crystal; symmetry; case; functional; remark; result; experiment
bismuth sulfoiodide; P3m1; -; DFT (LDA); -; calculated smallest valence-to-conduction band gap at the same k-point 1.934 eV; BiSI (Pnma): smallest direct gap 1.63 eV (room-temperature photoluminescence peak)
ilmenite-type sodium niobate; -; (0001) biaxial strain, ε = -1%; DFT-PBEsol; without LO-TO splitting; highest phonon wavenumber at q = 0 (without LO–TO splitting) 787 cm-1; -
V2MoCu; Fm-3m; -; r2SCAN+SOC; -; electronic DOS in a window of about ±0.2 eV centered on the Fermi energy 1.187 states/eV per atom; -
MgZnGe2As4; Pc; -; r2SCAN+rVV10; -; atomic volume 23 Å3/atom; -